DFT results

We ran PET-OMat-S+D3(BJ) (machine-learned potential) on Ga1 In1 Sb2 (Pmc2_1) and found that its modulus of rigidity (Hill average) is 22.07 GPa, its Young's modulus E in the Hill approximation is 56.76 GPa, its νH is 0.286, its Vickers hardness (empirical model) is 3.332 GPa, its isotropic aggregate VP is 3.633 km/s and its polycrystalline transverse sound velocity is 1.988 km/s. We ran PBE on zinc blende ScN and found that its modulus of rigidity (Hill average) is 45.39 GPa, its Young's modulus E in the Hill approximation is 122.9 GPa, its elastic stiffness constant C11 is 171.2 GPa, its elastic stiffness constant C12 is 123.9 GPa and its elastic stiffness constant C44 is 70.13 GPa. We ran PET-OMAD-S (machine-learned potential) on S3 W1 (P4/nmm) (remark: doubtful: it relaxed to a cell whose proportions differ from the given one's by over 8%) and found that its modulus of rigidity (Hill average) is 11.55 GPa, its Young's modulus E in the Hill approximation is 29.78 GPa, its elastic stiffness constant C11 is 86.55 GPa, its elastic stiffness constant C12 is 57.36 GPa, its elastic stiffness constant C13 is 8.36 GPa and its elastic stiffness constant C33 is 10.33 GPa. When Ge1 O2 S2 Si1 (C2) is calculated with PBEsol, the modulus of rigidity (Hill average) is 21.35 GPa and the Young's modulus E in the Hill approximation is 52.48 GPa. When Al9 Pt2 (P2_1/c) is calculated with PET-OMat-S (machine-learned potential), the modulus of rigidity (Hill average) is 46.05 GPa and the Young's modulus E in the Hill approximation is 121.2 GPa. We ran PBEsol on A-type Y2O3 and found that its modulus of rigidity (Hill average) is 51.42 GPa, its Young's modulus E in the Hill approximation is 138.6 GPa, its elastic stiffness constant C11 is 259.2 GPa, its elastic stiffness constant C12 is 149.5 GPa and its elastic stiffness constant C13 is 101.3 GPa. As measured, Y2O3 (Ia-3) has a shear modulus of 69.6 GPa (ceramic, 298 K, extrapolated to zero porosity). As measured, Y2O3 (bixbyite, Ia-3) has a Young's modulus of 175 GPa. When Hf1 Ir1 O8 Ru2 (Pmmm) is calculated with MACE-MPA-0 (machine-learned potential), the modulus of rigidity (Hill average) is 68.79 GPa and the Young's modulus E in the Hill approximation is 186.9 GPa. When trigonal Se (P3121) is calculated with PET-MAD-S 1.6+D3(BJ) (machine-learned potential), the modulus of rigidity (Hill average) is 8.03 GPa, the Young's modulus E in the Hill approximation is 19.89 GPa, the elastic stiffness constant C11 is 14.71 GPa, the elastic stiffness constant C12 is 4.55 GPa, the elastic stiffness constant C13 is 8.78 GPa and the elastic stiffness constant C33 is 68.30 GPa. In the lab, it shows a shear modulus of 9.2 GPa (hexagonal, 300 K, Voigt-Reuss-Hill average of measured single-crystal constants), a Young's modulus of 23.4 GPa (hexagonal, isotropic average of single-crystal elastic constants, ultrasonics), a C11 of 18.7 GPa (hexagonal, single crystal, 300 K), a C12 of 6.6 GPa (single crystal), a C13 of 26.2 GPa (hexagonal, single crystal, 300 K) and a C33 of 76.1 GPa (trigonal, single crystal, 298 K). We ran LDA on zinc blende SiGe and found that its modulus of rigidity (Hill average) is 62.52 GPa, its Young's modulus E in the Hill approximation is 150.9 GPa, its energy difference ΔE with respect to the Pmma phase is 8.95 meV/atom, its νH is 0.207 and its Vickers hardness (empirical model) is 9.440 GPa. When Mg7Ta (Fm-3m) is calculated with EAM (force field), the modulus of rigidity (Hill average) is 21.98 GPa, the Young's modulus E in the Hill approximation is 57.49 GPa, the elastic stiffness constant C11 is 64.58 GPa, the elastic stiffness constant C12 is 42.59 GPa and the elastic stiffness constant C44 is 34.84 GPa. When As2 In3 P1 (P3m1) is calculated with PBEsol (remark: doubtful), the modulus of rigidity (Hill average) is 25.31 GPa, the Young's modulus E in the Hill approximation is 66.44 GPa, the elastic stiffness constant C11 is 96.44 GPa, the elastic stiffness constant C12 is 46.47 GPa, the elastic stiffness constant C13 is 33.81 GPa and the elastic stiffness constant C33 is 109.8 GPa. When Al10 Mo1 W1 (P312) is calculated with EAM (force field), the modulus of rigidity (Hill average) is 20.85 GPa, the Young's modulus E in the Hill approximation is 56.84 GPa, the elastic stiffness constant C11 is 107.4 GPa, the elastic stiffness constant C12 is 60.89 GPa, the elastic stiffness constant C13 is 45.21 GPa and the elastic stiffness constant C33 is 106.8 GPa. We ran MACE-MPA-0 (machine-learned potential) on PdNi3 (C2/m) and found that its modulus of rigidity (Hill average) is 80.37 GPa, its Young's modulus E in the Hill approximation is 212.0 GPa, its νH is 0.319, its isotropic aggregate VP is 5.586 km/s, its polycrystalline transverse sound velocity is 2.882 km/s and its elastic-constant Debye temperature TD is 418.2 K. When Br1 Cs1 I2 Sn1 (Imma) (C2/m-ordered) is calculated with MACE-MPA-0 (machine-learned potential), the modulus of rigidity (Hill average) is 8.06 GPa, the Young's modulus E in the Hill approximation is 21.02 GPa, the highest phonon frequency at q = 0 for the cell used in the calculation is 136.3 cm^-1, the E − E(P4/mmm ordering) is 3.815 meV/atom, the νH is 0.305 and the isotropic aggregate VP is 2.622 km/s. When Hg6 S1 Se5 (R3) (in the Cd6SSe5 lattice) is calculated with SevenNet-l3i5 (machine-learned potential), the modulus of rigidity (Hill average) is 10.47 GPa, the Young's modulus E in the Hill approximation is 29.31 GPa, the elastic stiffness constant C11 is 63.53 GPa, the elastic stiffness constant C12 is 45.21 GPa, the elastic stiffness constant C13 is 38.01 GPa and the elastic stiffness constant C33 is 71.48 GPa. When Co1 Ge1 La2 O6 (P4/mmm) is calculated with MACE-MPA-0 (machine-learned potential), the modulus of rigidity (Hill average) is 66.83 GPa, the Young's modulus E in the Hill approximation is 177.7 GPa, the elastic stiffness constant C11 is 272.7 GPa, the elastic stiffness constant C12 is 118.7 GPa, the elastic stiffness constant C13 is 125.5 GPa and the elastic stiffness constant C33 is 275.8 GPa.